* (101̄0) 2H-SiC surface, 8.0 Å film with H-terminated surfaces: PBEsol+D3 theoretical bandgap 2.82 eV; vs lab value: bulk SiC (2H, P63mc): band gap = 3.2 eV
* TiSn2S3Se3, sheet: r²SCAN theoretical bandgap 0.37 eV
* (100) LaCu₂Sn₂ surface (No. 129), slab thickness = 6.8 Å: GGA-PBE theoretical bandgap 0.00 eV
* WC-type MoN (P-6m2): r²SCAN theoretical bandgap 0.00 eV; vs lab value: MoN (P63mc): band gap = 0 eV (a metal, no gap)
* CdHg₃Br₈ (No. 25): LDA theoretical bandgap 1.43 eV
* (010) AgTlTe surface (No. 62), slab thickness = 7.3 Å: LDA theoretical bandgap 0.62 eV
* monoclinic InSe (C2/m), sheet, 3 layers: PBE+D3(BJ) theoretical bandgap 1.34 eV; vs lab value: InSe (R3m): band gap = 1.67 eV (nanostructure, 3 layers, 300 K, Photoluminescence)
* Co₃Ni₃P₄ (No. 25): GGA-PBE theoretical bandgap 0.00 eV